Simulation summary

tetragonal Co4Fe3 [I4/mmm] | r²SCAN | maximum on-site magnetic moment 2.88 μ_B | saturation magnetisation μ_0M_s 2.32 T | magnitude of the spin polarization at the Fermi level 66 % | E(lowest non-FM order) − E(FM) 94 meV per magnetic atom
hexagonal YbCsS2 [P63/mmc] | r2SCAN+rVV10 | maximum on-site magnetic moment 0.77 μ_B | saturation magnetisation μ_0M_s 0.00 T | magnitude of the spin polarization at the Fermi level 0.00 % | E(lowest non-FM order) − E(FM) -7 meV per magnetic atom
cubic Co4ThHo [F-43m] | r²SCAN (remark: 4f moments left out) | maximum on-site magnetic moment 1.19 μ_B | saturation magnetisation μ_0M_s 0.39 T | magnitude of the spin polarization at the Fermi level 30 % | E(lowest non-FM order) − E(FM) 8 meV per magnetic atom
triclinic V4O5F7 [P1] | r2SCAN+rVV10 (remark: the magnetic order is undecided) | maximum on-site magnetic moment 0.73 μ_B | saturation magnetisation μ_0M_s 0.19 T | E(lowest non-FM order) − E(FM) 0.0 meV per magnetic atom
trigonal NiGeTeO6 [P-31c] | r2SCAN+U | maximum on-site magnetic moment 1.76 μ_B | saturation magnetisation μ_0M_s 0.00 T | E(lowest non-FM order) − E(FM) -6 meV per magnetic atom
tetragonal Bi2MnHf4 [I4/mcm] | r2SCAN+rVV10 | maximum on-site magnetic moment 2.07 μ_B | saturation magnetisation μ_0M_s 0.00 T | magnitude of the spin polarization at the Fermi level 0.00 % | E(lowest non-FM order) − E(FM) -7 meV per magnetic atom
double perovskite TiZnGd2O6 | r2SCAN+U+rVV10 | maximum on-site magnetic moment 6.85 μ_B | saturation magnetisation μ_0M_s 0.00 T | E(lowest non-FM order) − E(FM) -2 meV per magnetic atom
anti-Th3P4-type Gd4Sb3 | r2SCAN+rVV10 | maximum on-site magnetic moment 7.37 μ_B | saturation magnetisation μ_0M_s 1.82 T | magnitude of the spin polarization at the Fermi level 100 % | E(lowest non-FM order) − E(FM) 87 meV per magnetic atom
hexagonal Gd2O2S [P-3m1] | r²SCAN | maximum on-site magnetic moment 6.86 μ_B | saturation magnetisation μ_0M_s 0.00 T | E(lowest non-FM order) − E(FM) -6 meV per magnetic atom; vs lab value: ordered moment = 6.78 μB (powder, for Gd, 1.8 K, magnetisation plateau above 12 T)
CePt2In6Sn [I4/mmm] | r2SCAN+rVV10 | maximum on-site magnetic moment 0.94 μ_B | saturation magnetisation μ_0M_s 0.00 T | magnitude of the spin polarization at the Fermi level 0.00 % | E(lowest non-FM order) − E(FM) -5 meV per magnetic atom
triclinic RuGa7Cu8O16 [P1] | r²SCAN (remark: the magnetic order is undecided) | maximum on-site magnetic moment 0.49 μ_B | saturation magnetisation μ_0M_s 0.03 T | E(lowest non-FM order) − E(FM) 1 meV per magnetic atom
triclinic Ir8SnCu8Sr15O48 [P1] | r2SCAN+U (remark: the magnetic order is undecided) | maximum on-site magnetic moment 1.12 μ_B | saturation magnetisation μ_0M_s 0.12 T | E(lowest non-FM order) − E(FM) -7 meV per magnetic atom
Ti5In3 [P4/mmm] | r²SCAN (remark: the magnetic order is undecided) | maximum on-site magnetic moment 1.10 μ_B | saturation magnetisation μ_0M_s 0.00 T | magnitude of the spin polarization at the Fermi level 0.00 %
triclinic Ni16Si15CO48 [P1] | r2SCAN+U | maximum on-site magnetic moment 1.72 μ_B | saturation magnetisation μ_0M_s 0.00 T | E(lowest non-FM order) − E(FM) -1 meV per magnetic atom
orthorhombic Ag3La2 [Cmcm] | r²SCAN (remark: the magnetic order is undecided) | maximum on-site magnetic moment 0.12 μ_B | saturation magnetisation μ_0M_s 0.02 T | magnitude of the spin polarization at the Fermi level 10 %
orthorhombic Mn3Mo3B8 [Pmm2] | r²SCAN (remark: the magnetic order is undecided) | maximum on-site magnetic moment 2.48 μ_B | saturation magnetisation μ_0M_s 0.00 T | magnitude of the spin polarization at the Fermi level 0.00 % | E(lowest non-FM order) − E(FM) -1 meV per magnetic atom